Simulation summary

- Np$_{2}$Pu$_{3}$NbN$_{6}$ (C2/m): DFT (r2SCAN) cell volume per atom 14.2 A^3/atom
- CsVMoO$_{6}$ (P3): DFT (r2SCAN) cell volume per atom 16.9 A^3/atom
- Ca$_{2}$Au$_{3}$Ga$_{2}$ (Cmcm): DFT (r2SCAN) cell volume per atom 21.4 A^3/atom
- KBa$_{2}$MnCl$_{8}$ (P$\bar{1}$): r2SCAN+U+rVV10 cell volume per atom 27.8 A^3/atom
- Na$_{4}$CrTi$_{3}$S$_{8}$ (R3m): DFT (r2SCAN) cell volume per atom 18.2 A^3/atom
- La$_{2}$Au$_{3}$Ga$_{4}$Ge (P$\bar{4}$m2): DFT (r2SCAN) cell volume per atom 20.8 A^3/atom
- Fe$_{3}$RhIr$_{3}$ (P6$_{3}$/m): DFT (r2SCAN) cell volume per atom 13.4 A^3/atom
- Li3Ni2RuO6 (C2/m): r2SCAN+U cell volume per atom 9.0 A^3/atom
- Ni$_{5}$GeSb (P4/mmm): DFT (r2SCAN) cell volume per atom 12.8 A^3/atom
- MgPt2Ga (I4/mmm): DFT (r2SCAN) cell volume per atom 14.9 A^3/atom
- Y$_{2}$Pd$_{3}$PtAl$_{4}$ (P$\bar{4}$m2): DFT (r2SCAN) cell volume per atom 18.4 A^3/atom
- P$_{2}$S$_{3}$ (Pmn2$_{1}$): r2SCAN+rVV10 cell volume per atom 24.8 A^3/atom
- C$_{12}$H$_{18}$MoN$_{4}$O$_{4}$ (Cc): r2SCAN+rVV10 cell volume per atom 9.3 A^3/atom
- Yb$_{2}$CdSb$_{2}$ (Cmc2$_{1}$): r2SCAN+rVV10 cell volume per atom 27.7 A^3/atom; vs measured: volume 28.87 Å³/atom (120 K, diffraction)
- Ca3Au2Sn3 (Cmcm): DFT (r2SCAN) cell volume per atom 25.6 A^3/atom
- Rb$_{2}$Mg$_{3}$HgF$_{12}$ (R$\bar{3}$m): DFT (r2SCAN) cell volume per atom 15.6 A^3/atom
- ordered SrMg$_{0.5}$Zn$_{1.5}$ (Fmmm): DFT (r2SCAN) cell volume per atom 27.1 A^3/atom
- CaYAuSn (F$\bar{4}$3m): DFT (r2SCAN) cell volume per atom 25.4 A^3/atom
- Co$_{2}$RuAlC (P4/mmm): DFT (r2SCAN) cell volume per atom 11.1 A^3/atom
- Pd5Sn (C2/m): DFT (r2SCAN) cell volume per atom 15.6 A^3/atom
- SrCl$_{6}$F$_{2}$ (P$\bar{1}$): r2SCAN+rVV10 cell volume per atom 24.2 A^3/atom
- C$_{20}$H$_{12}$Cl$_{2}$HgN$_{2}$ (P2/c): r2SCAN+rVV10 cell volume per atom 12.0 A^3/atom
- AuPaBr$_{6}$ (P$\bar{1}$): r2SCAN+rVV10 cell volume per atom 32.9 A^3/atom
- Rb3ZnB5O10 (#14): DFT (r2SCAN) cell volume per atom 14.6 A^3/atom